Simulation summary

crystal & symmetry & case & experimental value & functional & E$_{form}$ [eV/atom] \\
\hline
EuMg$_{2}$F$_{6}$ & P4/mmm, no. 123 & - & - & r²SCAN & -3.88 \\
MnCo$_{6}$ & R$\bar{3}$, no. 148 & - & - & r²SCAN & 0.01 \\
ScRhGa2 & Cmcm & - & - & r²SCAN & -0.81 \\
CsAgO & Cmcm & - & - & r2SCAN+rVV10 & -0.79 \\
UCu$_{2}$Sn & P6$_{3}$/mmc, no. 194 & - & - & GGA-PBE & -0.02 \\
WMoO6 & Pca21 & - & - & r2SCAN+U & -2.05 \\
NiTcO3 & R32 & - & - & r2SCAN+U & -1.52 \\
Rb$_{2}$LiMoCl$_{6}$ & P$\bar{6}$m2, no. 187 & - & - & r2SCAN+U+rVV10 & -1.85 \\
V$_{2}$O$_{5}$ & I2$_{1}$3, no. 199 & - & V2O5 (Pmmn): formation enthalpy = -1551 kJ/mol (powder, 298 K, standard enthalpy quoted from the CRC Handbook) & r²SCAN & -2.41 \\
Zr$_{2}$O$_{3}$Se & P$\bar{3}$m1, no. 164 & - & - & r²SCAN & -3.14 \\
MgAgIn & F$\bar{4}$3m, no. 216 & - & - & r²SCAN & -0.12 \\
V$_{5}$Be$_{2}$B$_{4}$ & Immm, no. 71 & - & - & r²SCAN & -0.62 \\
Ca$_{2}$Rh$_{3}$O$_{7}$ & C2/m, no. 12 & - & - & r²SCAN & -1.71 \\
YAg2 & P6/mmm & - & YAg2 (I4/mmm): formation enthalpy = -79.8 kJ/mol, or -0.2757 eV/atom (high-temperature direct synthesis calorimetry) & r²SCAN & -0.26 \\
Sr$_{2}$Pb$_{2}$MgO$_{7}$ & P$\bar{4}$2$_{1}$m, no. 113 & ISPIN = 1 & - & r²SCAN & -1.93 \\
Li$_{4}$ZnP$_{2}$ & R3m, no. 160 & - & - & LAK & -0.69 \\
LaBiO$_{2}$Se & I4mm, no. 107 & - & - & HSE06+D3 & -2.19 \\
Li$_{9}$Sm$_{3}$Tl$_{4}$ & C2, no. 5 & - & - & GGA-PBEsol & -0.24 \\
Cu$_{3}$ZnAsO$_{8}$ & R3m, no. 160 & - & - & r²SCAN & -0.93 \\
Ca$_{2}$YTaO$_{6}$ & R$\bar{3}$, no. 148 & - & - & HSE & -3.27 \\
AgHg$_{4}$O$_{4}$F & C2/c, no. 15 & - & - & r2SCAN+rVV10 & -0.58 \\
SrPd$_{2}$AuZn$_{2}$ & Imma, no. 74 & - & - & r²SCAN & -0.64 \\
Cl6O7 & C2 & - & - & r2SCAN+D4 & 0.14 \\
CaNi$_{2}$Si$_{3}$ & I$\bar{4}$m2, no. 119 & - & - & r²SCAN & -0.50 \\
β-CrAsO$_{4}$ & - & - & CrAsO4 (phase not stated): formation enthalpy = -1062.1 kJ/mol (298.15 K) & r²SCAN & -1.77 \\
BaSr$_{2}$Al$_{2}$HfO$_{8}$ & P$\bar{3}$, no. 147 & - & - & HSE & -3.18 \\
Lu(OH)Cl2 & C2/m & - & - & r2SCAN+D4 & -2.38 \\
La$_{2}$O$_{2}$Se & P$\bar{3}$m1, no. 164 & - & - & r2SCAN+rVV10 & -3.43 \\
HfZr$_{3}$Ir$_{4}$Sb$_{4}$ & P$\bar{4}$3m, no. 215 & - & - & r²SCAN & -1.09 \\
VN$_{4}$Br$_{2}$ & I4/mmm, no. 139 & - & - & r2SCAN+rVV10 & -0.51 \\
Li$_{4}$Cr$_{2}$TcO$_{7}$ & P$\bar{1}$, no. 2 & - & - & r2SCAN+rVV10 & -2.25 \\
CNI & R3m, no. 160 & - & formation enthalpy = 38.3 kcal/mol (298 K, alkaline hydrolysis calorimetry) & r2SCAN+D4 & 0.58 \\